## GaAlIn2N4 (space group Pc)
BEEF-vdW results
V/N: 13.5 Å3/atom

## TiRuPt (space group P6₃/mmc, hexagonal)
LDA results
V/N: 14.2 Å3/atom

## ScAl3AsS3 (space group Immm)
r2SCAN results
V/N: 18.0 Å3/atom

## periclase (magnesium monoxide), biaxially strained by +1.2% in the (110) plane
r2SCAN results
V/N: 9.4 Å3/atom
experimental value: unstrained MgO (Fm-3m): volume = 9.34 Å³/atom (diffraction)

## scandium orthoniobate (space group Cmc2₁, orthorhombic)
MACE-MPA-0 (machine-learned potential) results
V/N: 13.2 Å3/atom

## Ca₂AuGa₃ (space group Cm, monoclinic)
r2SCAN results
V/N: 21.1 Å3/atom

## ordered Sr₀.₅Ca₀.₅AuAl (space group P3̄m1, trigonal)
r2SCAN results
V/N: 23.6 Å3/atom

## Zr₂Mo₂CN₃ (space group Cmmm, orthorhombic)
r2SCAN results
V/N: 11.3 Å3/atom